Simulation summary

Calculations on IrCoSi2 in Pmc21 with DFT-PBE yield a cell parameter a of 3.025 Å, a lattice parameter b of 6.215 Å, a length of lattice vector c of 5.491 Å, a crystallographic density Dx of 9.889 g/cc, a mean nearest-neighbour (NN) spacing of 2.310 Å and a shortest interatomic distance d_min of 2.271 Å. With DFT-PBEsol, we obtain for La at the Zr position (4-fold site) in ordered Hf0.25Zr0.5Ti0.25O2 in I-4 (site fraction 1/8) a cell parameter a of 5.056 Å, a length of lattice vector c of 10.42 Å, an average distance from the dopant site to its 4 nearest neighbors of 2.343 Å and a relative change in volume per atom of 2.438 %. Calculations on Hf2Ti2AlN3 in P63/mmc with DFT-r2SCAN yield a cell parameter a of 3.101 Å and a length of lattice vector c of 23.98 Å. Measurements on Ni2MnSn (Fm-3m) find a = 6.05 Å (L2_1 Heusler, 300 K, powder XRD). With DFT-PBEsol, we obtain for Heusler Ni2MnSn a cell parameter a of 5.962 Å, a crystallographic density Dx of 9.123 g/cc, a mean nearest-neighbour (NN) spacing of 2.581 Å and a shortest interatomic distance d_min of 2.581 Å. Calculations on N substituting for O (next to 4 Zn) in CdZn2O3 in P3m1 (16.7% N) with DFT-PBE yield a cell parameter a of 3.339 Å, a length of lattice vector c of 8.493 Å, an average distance from the dopant site to its 4 nearest neighbors of 2.013 Å and a relative change in volume per atom of -0.565 %. With DFT-PBE, we obtain for Ag at the Pd position in PdNi3 in P4/mmm (dopant: Ag, 25%) a cell parameter a of 2.629 Å, a length of lattice vector c of 14.16 Å, an average distance from the dopant site to its 12 nearest neighbors of 2.672 Å and a relative change in volume per atom of 1.024 %. Measurements on NiGe (Pnma) find a = 5.381, b = 3.428, c = 5.811 Å (on the paper's own axes). With DFT-PBEsol, we obtain for MnP-type NiGe a cell parameter a of 5.323 Å, a lattice parameter b of 3.426 Å, a length of lattice vector c of 5.742 Å, a crystallographic density Dx of 8.330 g/cc, a mean nearest-neighbour (NN) spacing of 2.323 Å and a shortest interatomic distance d_min of 2.323 Å. Calculations on Ge at the In position (site 1 of 3) in In3Ga2AlN6 in Cm (site fraction 1/9) with DFT-r2SCAN yield a cell parameter a of 12.30 Å, a lattice parameter b of 3.323 Å, a length of lattice vector c of 7.919 Å, an average distance from the dopant site to its 4 nearest neighbors of 1.886 Å and a relative change in volume per atom of -1.394 %.